With r2SCAN+rVV10, we obtain for Pb₃Lu₅ [P6₃/mcm] a net moment of 0.00 μB per atom. Calculations on CdAs2 [I4122] with r2SCAN+rVV10 yield a lattice thermal conductivity in its worst direction at 300 K by the Boltzmann equation in r2SCAN of 2.73 W/(m K), a mean width of the phonons, as a share of their frequency, at 300 K by the Boltzmann equation in r2SCAN of 1.8 %, a ratio of the best direction's lattice thermal conductivity to the worst's at 300 K by the Boltzmann equation in r2SCAN of 2.00, a free path beyond which half of the heat is carried at 300 K by the Boltzmann equation in r2SCAN of 61.3 nm, a mean lattice thermal conductivity with one isotope of each element at 300 K by the Boltzmann equation in r2SCAN of 3.67 W/(m K) and a lattice thermal conductivity in its best direction at 300 K by the Boltzmann equation in r2SCAN of 5.47 W/(m K). Calculations on TlLu₂C [P6₃/mmc] with r²SCAN yield a width of the hyperbolic range of photon energy of 0.36 eV, a chroma C* of 11, a lightness L* of 76, a redness a* of 1, a yellowness b* of 11 and a least plasma energy over polarisations of 0.64 eV. Calculations on Y2Rh4PbBi [R-3m] with r²SCAN yield a volume of 18.9 Å³ per atom. Calculations on CuLuTe₂ [Pnma] (temperature: 600, bands: hse06, doping: 20) with r2SCAN's bands fitted to HSE06's (with spin-orbit coupling) yield a band gap of the bands used, in HSE06 with spin-orbit coupling, negative for an overlap of 0.85 eV. Calculations on ThPo [Pm3̄m] with GGA-PBEsol yield a logarithmic mean energy of the phonons that couple, with spin-orbit coupling of 10.7 meV and a product of λ and the phonons' mean square energy, with spin-orbit coupling of 15 meV². With r²SCAN, we obtain for K₃YB₂O₆ [Pnnm] a density of 3.05 g/cm³, an energy above competing phases of -44 meV/atom and a cohesive energy of 5.71 eV/atom. Calculations on In₂TeSe₄ [I4/m] with HSE yield a calculated least direct gap of 2.21 eV. With r²SCAN, we obtain for ZnTe2O5 [Pbcn] a calculated Kane energy of the transition across the least direct gap of 0.00 eV. Calculations on TaO₂F [Pmma] with r2SCAN+rVV10 (remark: without LO-TO splitting) yield a top optical phonon of 985 cm⁻¹. With r²SCAN, we obtain for Sn₂Tl₂Te₃ [C2/m] an electronic permittivity of 21.99. With HSE, we obtain for GaLiPo₂ [I4̄2d] a calculated band gap of 1.40 eV. With r²SCAN, we obtain for Ga₃Cu₄Ta₆ [Pnma] a net moment of 0.00 μB per atom. With r²SCAN, we obtain for Ir₂H [P3̄1m] a volume of 10.4 Å³ per atom. Calculations on rhombohedral NiLaO₃ with r2SCAN+U yield a volume of 11.4 Å³ per atom. As measured, it has a volume of 11.30 Å³/atom (diffraction). Calculations on HgTe₂O₅ [P2₁] with r2SCAN+rVV10 yield a static permittivity of 38.3. With a calculation of effective masses (r2SCAN on HSE06+D3's structure, without spin-orbit coupling), we obtain for In₂ZnSe₄ [P2₁/m] a mean hole mass of 0.88 mₑ, a density-of-states mass of the electrons of 0.13 mₑ, an electron mass in the lightest direction of 0.13 mₑ, an electron mass in the heaviest direction of 0.14 mₑ, an electrons' distance to the next band at their edge of 0.60 eV and a density-of-states mass of the holes of 2.71 mₑ. With r²SCAN, we obtain for Ir₃Zr₅N [P6₃/mcm] a density of 11.27 g/cm³, an energy above competing phases of 40 meV/atom, a cohesive energy of 7.18 eV/atom and a states at Fermi level of 0.72 per eV per atom. With r²SCAN, we obtain for RuMgSb [F4̄3m] a volume of 19.8 Å³ per atom. With HSE, we obtain for AlAg₂TlTe₄ [I4̄] a calculated least direct gap of 0.91 eV. With r²SCAN, we obtain for Y₂Ge₃ [Immm] a density of 6.02 g/cm³, an energy above competing phases of 13 meV/atom and a states at Fermi level of 0.32 per eV per atom. Calculations on Ga₂InAu₂ [I4/mmm] with the learned potential PET-MAD, at its own relaxed structure and not DFT's yield a volume in a learned potential, at its own relaxed structure of 19.58 Å³ per atom, a formation energy in a learned potential, at its own relaxed structures of -0.137 eV per atom and an energy above rivals in a learned potential, at its own relaxed structures of 119 meV per atom. With crystal optics for second-harmonic generation (r2SCAN+rVV10's bands, shifted to HSE06's gap), we obtain for Au₂ZnBr₄ [Ima2] (wavelength: 1550) a walk-off of the best phase-matched direction at 1550 nm of 7.3 degrees, a birefringence at 1550 nm of 0.241 and a shortest phase-matched harmonic of 365 nm. With rev-vdW-DF2, we obtain for PtThSi [I4₁md] a net moment of 0.00 μB per atom. With PBEsol, harmonic, we obtain for NeCs2PdBr6 [Fm-3m] (element: Cs) a frequency of the lowest optical phonon at the zone's centre by PBEsol (negative if imaginary) of 28 cm⁻¹, a highest phonon at Γ without the LO shift by PBEsol of 265 cm⁻¹, a lowest phonon among the waves that double the cell (negative if imaginary) by PBEsol of 23 cm⁻¹, a most imaginary phonon (negative, or 0 if there is none) by PBEsol of 0 cm⁻¹, a top of the phonon spectrum by PBEsol of 268 cm⁻¹ and a mean phonon frequency by PBEsol of 99 cm⁻¹. With a calculation of effective masses (r2SCAN on HSE06's structure, without spin-orbit coupling), we obtain for Mg₃SbN [Pm3̄m] a distance from the holes' edge to the other spin's of 0.00 eV and a mean mass of the heavier carrier in r2SCAN of 0.38 mₑ. With r2SCAN+rVV10, we obtain for Tl4TiS4 [P-1] a shear modulus of 8.1 GPa and a Young's modulus of 21.6 GPa. Calculations on ZnWO4 [P2/c] with r2SCAN+rVV10 yield a density of 8.00 g/cm³, an energy above competing phases of -74 meV/atom and a cohesive energy of 5.76 eV/atom. As measured, ZnWO4 (P2/c) has a density of 7.8 g/cm³ (experimental density). With rev-vdW-DF2, we obtain for Th₂SiI₂ [P3̄m1] a volume of 34.2 Å³ per atom. With r²SCAN, we obtain for VTiH₃ [Cmmm] (ISPIN = 1) a volume of 7.5 Å³ per atom. With r2SCAN, of the electrons alone, at long wavelengths, we obtain for Rb2SiSb2 [Ibam] a birefringence of 0.743 and a refractive index of 2.568. Calculations on WNbTlO₆ [R3m] with HSE yield a calculated band gap of 1.87 eV.